rhombohedral KNbO3 (space group R3m, No. 160), -3% biaxial strain parallel to (11-20)
functional: DFT-PBEsol
electron effective mass: 0.43 mₑ

CsRbO8BrCl (space group R3m, No. 160)
functional: DFT-r2SCAN
electron effective mass: 1.14 mₑ

FeRuCu2O8 (space group I-4, No. 82)
functional: DFT-r2SCAN
average volume per atom: 11.6 Å^3/atom

VS (space group Pnma, No. 62), ε_[100] = +0.8%, uniaxial
functional: DFT-r2SCAN
average volume per atom: 13.5 Å^3/atom
observed: unstrained VS (Pnma): volume = 14.11 Å³/atom (diffraction)

FePtNi2 (space group P4/mmm, No. 123)
functional: PBEsol+DMFT
highest long-lived on-site d-electron moment in the paramagnetic (PM) phase: 2.649 μ_B
largest instantaneous d-shell moment m_inst: 2.844 μ_B

C5H8N4O4 (space group Cc, No. 9), P = 6 GPa
functional: rVV10
average volume per atom: 7.7 Å^3/atom
observed: C5H8N4O4 (Cc) at ambient pressure: volume = 9.56 Å³/atom (293 K, diffraction)

Rh4CoPtAl6 (space group P4/mmm, No. 123)
functional: WC
mean density of states in a window of roughly ±0.4 eV centred on E_F: 0.336 states/eV per atom
spin polarisation near the Fermi level: 2.30 %
largest on-site spin moment: 0.176 μ_B

La2Cr2C3 (space group C2/m, No. 12)
functional: DFT-HSE06
remark: doubtful: it includes the strain energy of another functional's geometry
ΔH_f: 0.07 eV per atom

Ti5Fe4Ni (space group P4/mmm)
functional: DFT-PBEsol
remark: without LO-TO splitting
maximum zone-center phonon frequency (no LO-TO splitting): 376 cm-1

CaZnPH (space group P6_3mc, No. 186)
functional: DFT-PBEsol
electron effective mass: 0.39 mₑ

HfZr2S3Se3 (space group Cm), -0.8% biaxial strain in the (001) plane
functional: HLE16
directional harmonic mean hole mass ⟨1/m_h*⟩⁻¹: 0.394 mₑ

La6Co2Mn (space group P-31m)
functional: DFT-r2SCAN
isotropic shear modulus μ (Hill approximation): 6.34 GPa
modulus of elasticity (Hill average): 17.56 GPa
elastic stiffness coefficient c11: 49.49 GPa
elastic stiffness coefficient c12: 29.27 GPa
elastic stiffness coefficient c13: 15.48 GPa
elastic stiffness coefficient c33: 26.91 GPa

C10H6Br2AgI4N2 (space group P-1), at 3 GPa
functional: rVV10
remark: doubtful: it relaxed to a cell whose proportions differ from the given one's by over 8%
mean density of states in a window of roughly ±0.4 eV centred on E_F: 0.147 states/eV per atom

Nb4WMo3 (space group I4/mmm), I4/mmm order with 42% unlike pairs
functional: DFT-PBEsol
mean density of states in a window of roughly ±0.4 eV centred on E_F: 0.677 states/eV per atom
relative energy vs. P4/mmm ordering: 0.992 meV per atom

Zr2PtS6 (space group P-31m), +2% biaxial strain in the (0001) plane
functional: M06-2X
threshold energy for strong absorption (10 per micrometer): 4.587 eV
reflectance at 589 nm: 20.11 %
refractive index at 589 nm: 2.626
extinction coefficient at 589 nm: 0.000
refractive index at 193 nm: 2.327
extinction coefficient at 193 nm: 1.409

CrCoPt2 (space group P4/mmm)
functional: DFT-PBEsol
remark: doubtful
lattice parameter along the a axis: 3.789 Å
lattice parameter c: 3.681 Å
density ρ: 15.74 g/cm^3
average nearest-neighbour interatomic distance: 2.641 Å
shortest Pt nearest-neighbour distance: 2.641 Å
longest Pt bond length in the first coordination shell: 2.679 Å
observed: a = 3.819, c = 3.746 Å (diffraction)

scheelite-type CaMoO4 (space group I4_1/a, No. 88), applied [110]–[001] shear of +4.5%
functional: DFT-HSE06
average nearest-neighbour interatomic distance: 1.872 Å
shortest Mo nearest-neighbour distance: 1.761 Å
longest Mo bond length in the first coordination shell: 1.769 Å

Bi3GaS3Te3 (space group Pm)
functional: MGGAC
computed electronic band gap: 1.06 eV

LaTa2Ge2 (space group I4/mmm, No. 139)
functional: PET-OMAD-S (machine-learned potential)
remark: without LO-TO splitting
maximum zone-center phonon frequency (no LO-TO splitting): 216 cm-1

PF3 (space group Ama2, No. 40)
functional: G0W0+BSE
binding energy of the lowest Q = 0 exciton: 2.868 eV
optical gap (lowest bright exciton): 7.581 eV
threshold energy for strong absorption (10 per micrometer): 7.364 eV
reflectance at 589 nm: 2.753 %
refractive index at 589 nm: 1.398
refractive index at 193 nm: 1.626

MgRh5P (space group P4/mmm, No. 123)
functional: WC
mean density of states in a window of roughly ±0.2 eV centred on E_F: 0.840 states/eV per atom

TiAuAl (space group P63/mmc)
functional: LDA+SOC
computed electronic band gap: 0.00 eV

HfNbCrN3 (space group C2/m, No. 12)
functional: MS-PBEl
remark: not the ground state
net spin moment: 0.39 μB per atom

MgPdBN (space group P4/nmm)
functional: DFT-PBEsol
average volume per atom: 11.9 Å^3/atom